Calculated properties

According to MEAM (force field), hexagonal close-packed Ti (at 6 GPa) (remark: without LO-TO splitting) has a highest-frequency Γ mode without LO–TO splitting of 281 cm⁻¹.

At the vdW-DF-cx level, delafossite CuGaO2 in R-3m (at 2.5 GPa) (remark: without LO-TO splitting) shows a highest-frequency Γ mode without LO–TO splitting of 707 cm⁻¹. When CuGaO2 (rhombohedral delafossite, R-3m) at ambient pressure is measured, the highest zone-centre phonon is 729 cm⁻¹ (Raman spectroscopy).

At the GGA-PBE level, rocksalt CsH (remark: without LO-TO splitting) shows a highest-frequency Γ mode without LO–TO splitting of 352 cm⁻¹.

At the r²SCAN level, fluorite-type AuGa2 (at 10 GPa) (remark: without LO-TO splitting) shows a highest-frequency Γ mode without LO–TO splitting of 182 cm⁻¹.

At the PBEsol+SOC level, ordered AlAs0.5Sb0.5 in P-4m2, No. 115 (+2% biaxial strain in the (001) plane) (remark: without LO-TO splitting) shows a highest-frequency Γ mode without LO–TO splitting of 343 cm⁻¹.

According to GGA-PBEsol, zincblende CdTe in F-43m, No. 216 (remark: without LO-TO splitting) has a highest-frequency Γ mode without LO–TO splitting of 143 cm⁻¹. In experiments on it, the highest zone-centre phonon is 141 cm⁻¹ (Raman scattering).

At the SevenNet-0 (machine-learned potential) level, CdO in Fm-3m, No. 225 (+1.5% biaxial strain in the (111) plane, other dimensions held) (remark: without LO-TO splitting) shows a highest-frequency Γ mode without LO–TO splitting of 216 cm⁻¹. In experiments on unstrained CdO (rocksalt, Fm-3m), the highest zone-centre phonon is 262 cm⁻¹ (infrared measurements).

According to PET-OMAD-S (machine-learned potential), scheelite-type ZrSiO4 (remark: without LO-TO splitting) has a highest-frequency Γ mode without LO–TO splitting of 867 cm⁻¹. In the lab, ZrSiO4 (I41/a) shows a highest zone-centre phonon of 887 cm⁻¹ (298 K, Raman).

At the GGA-PBEsol level, Mo2NbCN2 in P3m1 (remark: without LO-TO splitting) shows a highest-frequency Γ mode without LO–TO splitting of 697 cm⁻¹.

At the GGA-PBEsol level, Tl3TaSe4 in I-43m (remark: without LO-TO splitting) shows a highest-frequency Γ mode without LO–TO splitting of 273 cm⁻¹.

At the GGA-PBEsol level, SrMgGe in P-6m2, No. 187 (remark: without LO-TO splitting) shows a highest-frequency Γ mode without LO–TO splitting of 289 cm⁻¹.

At the GGA-PBEsol level, zinc-blende BeS in F-43m (at 6 GPa) (remark: without LO-TO splitting) shows a highest-frequency Γ mode without LO–TO splitting of 624 cm⁻¹.

According to optB88-vdW, LaAgAl2 in P4/nmm, No. 129 (remark: without LO-TO splitting) has a highest-frequency Γ mode without LO–TO splitting of 220 cm⁻¹.

At the GGA-PBEsol level, ScAuGe in F-43m, No. 216 (remark: without LO-TO splitting) shows a highest-frequency Γ mode without LO–TO splitting of 230 cm⁻¹.

At the PW91 level, hexagonal close-packed Y (remark: without LO-TO splitting) shows a highest-frequency Γ mode without LO–TO splitting of 148 cm⁻¹.

At the PET-OMat-S (machine-learned potential) level, Mo3Ni in Pm-3m, No. 221 (remark: without LO-TO splitting) shows a highest-frequency Γ mode without LO–TO splitting of 246 cm⁻¹.

According to GGA-PBEsol, rocksalt SrSe (-3% biaxial strain in the (001) plane) (remark: without LO-TO splitting) has a highest-frequency Γ mode without LO–TO splitting of 168 cm⁻¹. In the lab, unstrained SrSe (Fm-3m) shows a zone-centre TO phonon of 141 cm⁻¹.

According to PET-OMAD-S (machine-learned potential), B1 RbH (remark: without LO-TO splitting) has a highest-frequency Γ mode without LO–TO splitting of 405 cm⁻¹.

At the GGA-PBEsol level, TiSiC2 in P3m1, No. 156 (remark: without LO-TO splitting) shows a highest-frequency Γ mode without LO–TO splitting of 721 cm⁻¹.

At the rev-vdW-DF2 level, anti-CdI2-type Ta2C (at 3 GPa) (remark: without LO-TO splitting) shows a highest-frequency Γ mode without LO–TO splitting of 662 cm⁻¹.

According to GGA-PBEsol, HfNbCN in P3m1, No. 156 (remark: without LO-TO splitting) has a highest-frequency Γ mode without LO–TO splitting of 723 cm⁻¹.

According to GGA-PBEsol, KZnSb in P-6m2, No. 187 (remark: without LO-TO splitting) has a highest-frequency Γ mode without LO–TO splitting of 211 cm⁻¹.

According to RPBE, Hf2Li in I4/mmm, No. 139 (remark: without LO-TO splitting) has a highest-frequency Γ mode without LO–TO splitting of 387 cm⁻¹.

At the GGA-PBEsol level, ordered In0.75Al0.25P in P-4m2, No. 115 (remark: without LO-TO splitting) shows a highest-frequency Γ mode without LO–TO splitting of 406 cm⁻¹.